{"compound": "VMn2Ga intermetallic", "space_group": "No. 139", "method": "r2SCAN", "remark": "doubtful", "net spin moment [μB/atom]": 1.11, "observed": "VMn2Ga (Fm-3m): saturation moment per atom 0.45 μB (polycrystal, 5 K, SQUID VSM magnetisation)"}